Calculated properties

LiBPO4F (Cc) | HSE06 | calculated minimum direct band gap: 8.37 eV
BaFe2Se3 (Amm2) | HSE06 | calculated minimum direct band gap: 2.06 eV; vs experimental value: BaFe2Se3 (Pnma): band gap 0.25 eV (single crystal, 300 K, optical conductivity onset from reflectivity)
CrTaO4 (P21/c) | r2SCAN+U | calculated minimum direct band gap: 2.24 eV; vs experimental value: CrTaO4 (alloy, P42/mnm): band gap 2.82 eV (UV-vis diffuse reflectance)
AgPbAuO2 (C2/c) | HSE06 | calculated minimum direct band gap: 1.71 eV
Li4Sr3Si2N6 (C2/m) | r²SCAN | calculated minimum direct band gap: 2.56 eV
K2MgCrF6 (P4/mmm) | r2SCAN+U | calculated minimum direct band gap: 1.79 eV
LaInBr4 (I41/amd) | HSE06 | calculated minimum direct band gap: 3.32 eV
NaSi (P-43n) | r²SCAN | calculated minimum direct band gap: 1.05 eV